DFT results

defect chalcopyrite manganese gallium selenide, -1.2% biaxial strain in the (001) plane | r2SCAN (remark: without LO-TO splitting) | top zone-centre optical mode 251 cm⁻¹ [observed: unstrained MnGa2Se4 (I-4): highest zone-centre phonon = 255.3 cm⁻¹ (single crystal, 295 K, polarised Raman)]
orthorhombic Al4Ga3InLa2 [Amm2, orthorhombic] | r2SCAN | bulk modulus K 73 GPa
orthorhombic FeGa12Ru3 [Amm2, orthorhombic], +2.4% biaxial strain in the (001) plane | r2SCAN | volume 18 Å3/atom
Sc3MnIn2 [P4/mmm] | MACE-MPA-0 (machine-learned potential) | E_form -0.3 eV/atom
orthorhombic Ag4Al3GaSc4 [Imm2, orthorhombic] | r2SCAN | E_form -0.4 eV/atom
rhombohedral sodium bismuth sulfide [R-3m, rhombohedral] | PBEsol | E_form -0.5 eV/atom
CuCo2Al3 [P4/mmm] | MS-B86bl | volume 12 Å3/atom
trigonal AlBaHSn [P3m1, trigonal], on the lattice of SrAlSnH | PBEsol | calculated band gap 0.7 eV
trigonal BeMg2P2 [P3m1, trigonal] | PBEsol (remark: doubtful: this method may have relaxed the cell to another structure than the given one) | m_e* 0.43 m_e
monoclinic As4Rh4SSe3 [Cm, monoclinic] | PBEsol | volume 18 Å3/atom
tetragonal Fe5Ni [P4/mmm, tetragonal], +3% uniaxial strain along [001], other dimensions held | LDA (remark: not the ground state) | net magnetic moment μ 2.2 Bohr magnetons per atom
tetragonal Cu2Nb3 [I4/mmm, tetragonal], at 4 GPa | MACE-MPA-0 (machine-learned potential) | volume 16 Å3/atom